## PbSe (space group Cmcm)
HSE06 results
calculated energy band gap: 1.33 eV
observed: PbSe (Fm-3m): band gap 0.27 eV (powder, diffuse reflectance)

## KTl2GaF6 (space group Fm-3m), start: r²SCAN
GW (G₀W₀@r2SCAN) results
calculated energy band gap: 7.75 eV

## LiCd2SbTe (space group R3m)
r²SCAN results
calculated energy band gap: 0.00 eV

## BaIn2Sb2 (space group R3m)
r2SCAN+rVV10 results
calculated energy band gap: 0.00 eV

## BaAl4O7 (space group Pnma)
HSE06 results
calculated energy band gap: 6.10 eV

## LaPdSn3 (space group I4mm)
r2SCAN+rVV10 results
calculated energy band gap: 0.00 eV

## Cu2ZnSnS4 (space group I-4)
HSE06 results
calculated energy band gap: 1.31 eV

## Ca2AsBr (space group R-3m)
G0W0 with spin-orbit coupling results
calculated energy band gap: 2.71 eV

## KBi(CO3)2 (space group C2/c)
HSE06 results
calculated energy band gap: 5.59 eV

## KBaNbO4 (space group Cmc2_1)
r²SCAN results
calculated energy band gap: 2.44 eV

## Cs2PdS2 (space group Immm)
HSE06 results
calculated energy band gap: 2.21 eV

## Hg(NH2)Cl (space group Pmma)
HSE06 results
calculated energy band gap: 3.88 eV